We ran the study of a defect (r2SCAN+rVV10, against HSE06's band edges, with one trapped carrier's self-interaction removed) on N on O's site in Tl3NbO4 in Pmn21 and found that its formation energy of the defect with the Fermi level at mid-gap, under growth conditions that favour it is 2.76 eV.
We ran DFT-r2SCAN on orthorhombic VWMn2Si8 in Pmmm and found that its mean atomic volume is 12 Å3/atom.
We ran DFT-r2SCAN on rhombohedral HfTi3C3N in R3m and found that its theoretical density is 7.30 g/cm^3, its E_hull (compound itself excluded from the hull) is 37 meV atom⁻¹, its crystal binding energy relative to isolated atoms is 7.25 eV per atom and its DOS at the Fermi level is 0.15 per eV per atom.
We ran r2SCAN+U on tetragonal ZrMoO4 in I41/amd and found that its theoretical density is 6.60 g/cm^3 and its E_hull (compound itself excluded from the hull) is 46 meV atom⁻¹.
We ran DFT-r2SCAN on tetragonal CaNiRuB2 in I-4m2 and found that its computed bandgap is 0.0 eV.
When hexagonal NaNbSe2 in P63/mmc is calculated with r2SCAN+rVV10, the heat of formation is -1.2 eV per atom.
We ran HSE06+D3 on orthorhombic ScSbTe3 in Pnma and found that its magnetic moment per atom is 0.0 μ_B/atom.
We ran DFT-r2SCAN on a (0001)-oriented surface of trigonal Ni4CoTe8 in P-3m1 (treated as non-magnetic) and found that its E_surf is 0.3 J/m^2.
We ran DFT-r2SCAN on Li2InTe2 in P-3m1 and found that its shear modulus is 12 GPa and its E-modulus is 33 GPa.
When a (041)-oriented surface of orthorhombic AcSi in Cmcm is calculated with r2SCAN+rVV10, the workfunction is 2.4 eV.
We ran DFT-r2SCAN on trigonal MgBe2Ga2N4 in P-3m1 and found that its heat of formation is -0.9 eV per atom.
When trigonal HfHg2B in P-3m1 is calculated with DFT-r2SCAN, the heat of formation is -0.4 eV per atom.
We ran DFT-r2SCAN on cubic BaPbMgTeO6 in F-43m and found that its theoretical density is 7.51 g/cm^3, its E_hull (compound itself excluded from the hull) is 4 meV atom⁻¹ and its crystal binding energy relative to isolated atoms is 4.65 eV per atom.
When MgAgAs-type ErNiSb is calculated with DFT-HSE06 (remark: 4f levels left out), the computed smallest valence-to-conduction band separation at the same k-point is 1.55 eV and the computed electronic band gap E_g with SOC included is 0.41 eV.
When a (010)-oriented surface of orthorhombic NiIrSb2 in Pnnm (treated as non-magnetic) is calculated with r2SCAN+rVV10, the workfunction is 4.9 eV.
When a (10-1)-oriented surface of monoclinic CsAgZrS3 in P21/m is calculated with DFT-r2SCAN, the IP is 2.1 eV.
When GeS2 in P-3 is calculated with r2SCAN+D4, the heat of formation is -0.3 eV per atom. Experiment gives GeS2 (P21/c) a formation enthalpy of -125 kJ/mol (at 298 K, by fluorine bomb calorimetry).
When rock-salt TiN in Fm-3m is calculated with DFT-PBEsol, the heat of formation is -1.9 eV per atom. When it is measured, the formation enthalpy is -336 kJ/mol (NaCl type, 298 K).
When ZnNiSnO4 in Imma is calculated with r2SCAN+U, the largest atomic magnetic moment is 1.69 Bohr magnetons, the magnetization is 0.00 T and the min(E_non-FM) − E_FM is -5 meV per magnetic atom.
When orthorhombic Fr3WAsSe3 in Pnma is calculated with DFT-r2SCAN, the mean atomic volume is 42 Å3/atom.
We ran DFT-r2SCAN on trigonal Fe2Al in P-3m1 and found that its largest atomic magnetic moment is 2.55 Bohr magnetons, its magnetization is 1.51 T, its Fermi-level spin polarization magnitude is 16 % and its min(E_non-FM) − E_FM is 111 meV per magnetic atom.
We ran DFT-HSE06 on hexagonal Al4SbAs3 in P63mc and found that its computed smallest valence-to-conduction band separation at the same k-point is 1.74 eV.
When rhombohedral Ti3N2 in R-3c is calculated with DFT-r2SCAN, the compression modulus is 241 GPa.
We ran DFT-r2SCAN on a (0001)-oriented surface of rhombohedral GaAlTe2 in R3m and found that its E_surf is 0.0 J/m^2.
When a (10-11)-oriented surface of hexagonal Zr5Bi3 in P63/mcm is calculated with r2SCAN+rVV10, the E_surf is 1.2 J/m^2.
We ran DFT-r2SCAN on a (10-12)-oriented surface of hexagonal Ti6N5 in P63/mcm and found that its E_surf is 2.4 J/m^2.
When Sr2LaCu2ZnSi3 in Cmcm is calculated with DFT (LDA), the shear modulus is 42 GPa and the E-modulus is 106 GPa.
When tetragonal PaBO4 in I41/a is calculated with DFT-HSE06, the computed bandgap is 3.9 eV.
We ran r2SCAN+rVV10 on a (100)-oriented surface of orthorhombic CuSi2N3 in Cmc21 (remark: perhaps lowered by a distortion) and found that its E_surf is 1.8 J/m^2.
When rhombohedral Nb3Fe3Al2 in R-3m is calculated with DFT-r2SCAN, the heat of formation is -0.2 eV per atom.
When tetragonal Y2Hf3Te2 in I4/mmm is calculated with DFT-r2SCAN, the theoretical density is 8.97 g/cm^3, the E_hull (compound itself excluded from the hull) is 74 meV atom⁻¹, the crystal binding energy relative to isolated atoms is 5.37 eV per atom and the DOS at the Fermi level is 0.43 per eV per atom.
When orthorhombic PbO in Pcca is calculated with r2SCAN+rVV10, the compression modulus is 32 GPa. As measured, PbO (massicot, Pbcm) has a bulk modulus of 22.7 GPa (single crystal, isothermal, single-crystal XRD compression).